At the GGA-PBEsol level, TiMoCo<sub>4</sub>Ag<sub>2</sub> intermetallic (P-4m2) shows an average volume per atom of 12.7 Å³/atom. According to HSE06+D3(BJ), CBr<sub>4</sub>N<sub>2</sub>S<sub>3</sub> (Pna2<sub>1</sub>) (at 1 GPa) has an average volume per atom of 21.8 Å³/atom. At the CHGNet 0.3.0 (machine-learned potential) level, ordered Ge<sub>1.5</sub>Si<sub>1.5</sub>C (Pmm2) (-3.6% uniaxial strain along [001]) (remark: doubtful: it relaxed to a cell whose proportions differ from the given one's by over 8%) shows an average volume per atom of 15.7 Å³/atom. According to r²SCAN, Zn<sub>3</sub>Mg<sub>3</sub>Se<sub>5</sub>Te (P3m1) has an average volume per atom of 25.5 Å³/atom. At the HSE level, BaIrPtO6 (P312) (-0.5% biaxial strain in the (0001) plane) shows an average volume per atom of 15.2 Å³/atom. According to r2SCAN+D3(BJ), C<sub>18</sub>H<sub>12</sub>N<sub>4</sub> (P-1) has an average volume per atom of 10.5 Å³/atom. Experiment gives C18H12N4 (P-1) a volume of 11.19 Å³/atom (295 K, diffraction). At the CHGNet 0.3.0 (machine-learned potential) level, MoZrTi2O8 (P422) (at 1.5 GPa) shows an average volume per atom of 10.6 Å³/atom. At the PET-OMAD-S (machine-learned potential) level, CdHg5S5Se (P3m1) shows an average volume per atom of 25.8 Å³/atom. According to DFT-LDA, SnTiF<sub>6</sub> (tin titanium fluoride) (Fm-3m) has an average volume per atom of 18.6 Å³/atom. At the r²SCAN level, KLaSn<sub>2</sub>O<sub>6</sub> (potassium lanthanum tin oxide) (P4/mmm) shows an average volume per atom of 13.4 Å³/atom. At the GGA-PBEsol level, ordered Ba<sub>0.5</sub>Sr<sub>0.5</sub>Ga (P-1) (P-1 order with 67% unlike pairs) (remark: doubtful: the cells may differ in a second way, such as a distortion that only some of them made, so their differences needn't come from the stated change) shows an average volume per atom of 35.6 Å³/atom. At the HSE level, rock-salt InN (Fm-3m) shows an average volume per atom of 12.5 Å³/atom. When InN (P63mc) is measured, the volume is 15.39 Å³/atom (diffraction).